With DFT-HSE06, we obtain for Co2NiAl (P4/mmm) (12 GPa) a theoretical energy gap of 0.0 eV.

Calculations on KNaAu2Te2 (Amm2) with DD-r2SCANH yield a theoretical energy gap of 2.8 eV.

Calculations on ordered HgS0.8Te0.2 (I-4m2) with DFT-r2SCAN yield a theoretical energy gap of 0.0 eV.

Calculations on Mg5ZnS2Te4 (P3m1) (biaxially strained by +1.2% in the (0001) plane) with DFT-HSE06 yield a theoretical energy gap of 2.5 eV.

With DFT (LDA), we obtain for BaHfAs2O8 (C2/m) a theoretical energy gap of 4.1 eV.

Calculations on Sn7Ge3Si2 (P3m1) with HSE12 yield a theoretical energy gap of 0.0 eV.

With WC, we obtain for Co4CuAgAl2 (Cmmm) a theoretical energy gap of 0.0 eV.

Calculations on TiSiP2 (Pm) with rVV10 yield a theoretical energy gap of 0.0 eV.

Calculations on ordered In0.2Al0.8Sb (Cm) with DFT-HSE06 yield a theoretical energy gap of 1.7 eV.

With DFT-HSE06, we obtain for Ag2NiAl3 (P4/mmm) a theoretical energy gap of 0.0 eV.

Calculations on La3YAg4Te8 (P1) with DFT-HSE06 yield a theoretical energy gap of 1.5 eV.

Calculations on antifluorite lithium oxide (+1.5% uniaxial deformation along [001]) with DSH yield a theoretical energy gap of 8.9 eV. Experiment gives unstrained Li2O (Fm-3m) a band gap of 8.0 eV.

With DFT-HSE06, we obtain for ordered Mg0.25Zn0.75Se (P-43m) a theoretical energy gap of 2.6 eV.

Calculations on CdSnSSe (P-6m2) (in the unit cell of CdPbSSe) with mBEEF yield a theoretical energy gap of 0.3 eV.

With DFT-HSE06, we obtain for zinc oxide (ZnO) (R3m) a theoretical energy gap of 2.5 eV. When ZnO (wurtzite, P63mc) is measured, the band gap is 3.37 eV.

With LDA+SOC, we obtain for NiCuTe (F-43m) (20 GPa) a theoretical energy gap of 0.0 eV.

With HISS, we obtain for La4Cu3Ge (Pmm2) (+2.4% biaxial strain parallel to (001), zero out-of-plane strain) a theoretical energy gap of 0.0 eV.

Calculations on Ca4LaB3O10 (Cm) (at 7.5 GPa) with evGW0@r2SCAN yield a theoretical energy gap of 7.3 eV.

With DFT-HSE06, we obtain for RbInBr6 (P1) a theoretical energy gap of 3.6 eV.

With DFT-HSE06, we obtain for Y2Pt3PdGa2 (P3m1) a theoretical energy gap of 0.0 eV.

With DFT-r2SCAN, we obtain for PtNi3O6 (R3) (biaxially strained by +1% in the (0001) plane) a theoretical energy gap of 0.6 eV.

With DFT-HSE06, we obtain for ordered Sr0.5Ca0.5AlSiO4F (C2) a theoretical energy gap of 7.2 eV.

Calculations on Rb3AuCl2 (I4/mmm) with MS1 yield a theoretical energy gap of 3.3 eV.

With DFT-HSE06, we obtain for Rb3CrO3F3 (R3) (on the lattice of Rb3MoO3F3) a theoretical energy gap of 4.1 eV.